DFT results

DFT (r2SCAN) predicts that orthorhombic Ba3HfTi2O9 in Amm2 (under biaxial strain of -2.25% in the (010) plane) has a lattice constant a of 11.78 Å, a lattice constant b of 5.873 Å, a lattice constant c of 5.700 Å, a density of 6.996 g/cm³, a mean distance to the nearest neighbour of 2.091 Å and a shortest distance from Hf to its first shell of neighbours of 2.039 Å.

Experimentally, SbI3 (R-3) has a density of 4.92 g/cm³ (290 K). r2SCAN+rVV10 predicts that trigonal SbI3 in P-31m has a lattice constant a of 7.403 Å, a lattice constant c of 6.956 Å, a density of 5.054 g/cm³ and a mean distance to the nearest neighbour of 3.031 Å.

DFT (r2SCAN) gives orthorhombic Ti5W3CN3 in Imm2 (at a pressure of 4 GPa) a lattice constant a of 6.047 Å, a lattice constant b of 6.958 Å, a lattice constant c of 6.973 Å, a density of 9.564 g/cm³, a mean distance to the nearest neighbour of 2.023 Å and a shortest distance from N to its first shell of neighbours of 1.993 Å.

DFT (r2SCAN) predicts that orthorhombic TaSi3C4 in Amm2 (at a pressure of 6 GPa) has a lattice constant a of 3.120 Å, a lattice constant b of 6.355 Å, a lattice constant c of 8.939 Å, a density of 5.869 g/cm³ and a mean distance to the nearest neighbour of 1.903 Å.

DFT (r2SCAN) gives hexagonal Hf3Rh2PdAl3 in P-62m (under biaxial strain of -3% in the (0001) plane) a lattice constant a of 6.916 Å, a lattice constant c of 3.610 Å, a density of 10.31 g/cm³, a mean distance to the nearest neighbour of 2.622 Å, a shortest distance from Pd to its first shell of neighbours of 2.524 Å and a longest distance from Pd to its first shell of neighbours of 2.524 Å.

hybrid DFT (HSE06) predicts that BeGeN2 in I-42d has a lattice constant a of 4.164 Å, a lattice constant c of 8.416 Å, a density of 4.990 g/cm³ and a mean distance to the nearest neighbour of 1.790 Å.

DFT (r2SCAN) predicts that orthorhombic Ba5SrTi4O14 in Amm2 (+1% uniaxial strain parallel to [001]) has a lattice constant a of 5.634 Å, a lattice constant b of 5.635 Å, a lattice constant c of 21.38 Å, a density of 5.821 g/cm³, a mean distance to the nearest neighbour of 2.170 Å and a shortest distance from Sr to its first shell of neighbours of 2.638 Å.

In experiments on Ni3In (P63/mmc), a = 5.332, c = 4.234 Å. DFT (r2SCAN) gives Ni3In in P63/mmc a lattice constant a of 5.288 Å, a lattice constant c of 4.185 Å, a density of 9.535 g/cm³, a mean distance to the nearest neighbour of 2.518 Å, a shortest distance from Ni to its first shell of neighbours of 2.475 Å and a longest distance from Ni to its first shell of neighbours of 2.813 Å.

Experimentally, CH3SiNO (Pnma) has a = 7.96, b = 6.52, c = 7.1 Å (single crystal, 138 K, single-crystal X-ray diffraction, on the paper's own axes). HSE06+D3 predicts that orthorhombic CH3SiNO in Pnma (under biaxial strain of -1% in the (001) plane) has a lattice constant a of 7.858 Å, a lattice constant b of 6.515 Å, a lattice constant c of 7.120 Å, a density of 1.333 g/cm³, a mean distance to the nearest neighbour of 1.348 Å and a shortest distance from N to its first shell of neighbours of 1.191 Å.

r2SCAN+D3(BJ) gives InBiSb2S3Te3 in Pm a lattice constant a of 7.022 Å, a lattice constant b of 4.086 Å, a lattice constant c of 10.37 Å, a density of 6.041 g/cm³ and a mean distance to the nearest neighbour of 2.756 Å.

DFT (r2SCAN) predicts that LaAu6Si2 in P4/mmm (+0.8% biaxial strain in the (001) plane) has a lattice constant a of 4.478 Å, a lattice constant c of 8.445 Å, a density of 13.50 g/cm³, a mean distance to the nearest neighbour of 2.664 Å, a shortest distance from La to its first shell of neighbours of 3.250 Å and a longest distance from La to its first shell of neighbours of 3.388 Å.

DFT (r2SCAN) gives ReNiSn in P-43m (at 5 GPa) (remark: doubtful) a lattice constant a of 5.803 Å, a density of 12.36 g/cm³, a mean distance to the nearest neighbour of 2.504 Å, a shortest distance from Ni to its first shell of neighbours of 2.486 Å, a longest distance from Ni to its first shell of neighbours of 2.540 Å and a change in volume of -2.990 %.

DFT (r2SCAN) predicts that tetragonal RbGaHf2O6 in P4/mmm (at a pressure of 10 GPa) has a lattice constant a of 5.857 Å, a lattice constant c of 3.974 Å, a density of 7.408 g/cm³, a mean distance to the nearest neighbour of 2.035 Å, a shortest distance from Ga to its first shell of neighbours of 1.895 Å and a longest distance from Ga to its first shell of neighbours of 1.895 Å.

In experiments on unstrained MoO2 (P42/mnm), a = 4.847, c = 2.814 Å (diffraction). In experiments on unstrained MoO2 (monoclinic, P21/c), the density is 6.34 g/cm³. DFT (r2SCAN) gives rutile MoO2 (under biaxial strain of +0.75% in the (110) plane) a lattice constant a of 4.644 Å, a lattice constant c of 3.213 Å, a density of 6.135 g/cm³, a mean distance to the nearest neighbour of 2.005 Å, a shortest distance from Mo to its first shell of neighbours of 1.994 Å and a longest distance from Mo to its first shell of neighbours of 2.058 Å.

DFT (r2SCAN) gives tetragonal Pt4NiCu5 in P4/mmm (under biaxial strain of +2% in the (001) plane) a lattice constant a of 2.803 Å, a lattice constant c of 16.62 Å, a density of 14.70 g/cm³, a mean distance to the nearest neighbour of 2.568 Å, a shortest distance from Cu to its first shell of neighbours of 2.433 Å and a longest distance from Cu to its first shell of neighbours of 2.822 Å.

DFT-PBEsol predicts that trigonal Pt2Co7Ni in P3m1 (at a pressure of 20 GPa) has a lattice constant a of 2.516 Å, a lattice constant c of 19.76 Å, a density of 13.21 g/cm³, a mean distance to the nearest neighbour of 2.386 Å and a mean distance from the Pt site to its 12 nearest neighbours of 2.553 Å.

When C2N2S2Se (Pnma) is measured, a = 9.89, b = 13.036, c = 4.423 Å (diffraction structure refinement, on the paper's own axes). r2SCAN+D3(BJ) gives orthorhombic C2N2S2Se in Pnma (at a pressure of 1 GPa) a lattice constant a of 9.508 Å, a lattice constant b of 12.65 Å, a lattice constant c of 4.196 Å, a density of 2.567 g/cm³ and a mean distance to the nearest neighbour of 1.461 Å.

DFT-PBEsol predicts that monoclinic CoCu3In2 in Cm has a lattice constant a of 11.79 Å, a lattice constant b of 3.847 Å, a lattice constant c of 7.632 Å, a density of 9.200 g/cm³, a mean distance to the nearest neighbour of 2.564 Å and a β of the conventional cell of 92.36 °.

r2SCAN+D3(BJ) gives Hf2VTe6 in C2/m a lattice constant a of 17.78 Å, a lattice constant b of 3.861 Å, a lattice constant c of 8.258 Å, a density of 7.251 g/cm³, a mean distance to the nearest neighbour of 2.813 Å and a β of the conventional cell of 108.6 °.

DFT (r2SCAN) predicts that orthorhombic Cu2InBSe4 in Ama2 has a lattice constant a of 7.807 Å, a lattice constant b of 7.861 Å, a lattice constant c of 10.78 Å, a density of 5.710 g/cm³ and a mean distance to the nearest neighbour of 2.225 Å.

DFT (r2SCAN) predicts that orthorhombic Ti2AuAg in Pmma has a lattice constant a of 4.643 Å, a lattice constant b of 4.643 Å, a lattice constant c of 6.247 Å, a density of 9.879 g/cm³, a mean distance to the nearest neighbour of 2.730 Å and a shortest distance from Au to another atom of 2.714 Å.

r2SCAN+rVV10 predicts that monoclinic CuP2MoSe6 in C2 has a lattice constant a of 6.257 Å, a lattice constant b of 10.92 Å, a lattice constant c of 6.963 Å, a density of 5.068 g/cm³ and a mean distance to the nearest neighbour of 2.276 Å.

DFT (r2SCAN) gives orthorhombic VW2Si6 in Immm (+1.6% uniaxial strain parallel to [100]) a lattice constant a of 3.240 Å, a lattice constant b of 7.775 Å, a lattice constant c of 9.469 Å, a density of 8.176 g/cm³, a mean distance to the nearest neighbour of 2.563 Å and a shortest distance from V to its first shell of neighbours of 2.568 Å.

r2SCAN+rVV10 gives rhombohedral Ge2SiC in R-3m (at a pressure of 2 GPa) a lattice constant a of 3.700 Å, a lattice constant c of 35.36 Å, a density of 4.406 g/cm³, a mean distance to the nearest neighbour of 2.126 Å, a shortest distance from Ge to its first shell of neighbours of 1.931 Å and a longest distance from Ge to its first shell of neighbours of 2.356 Å.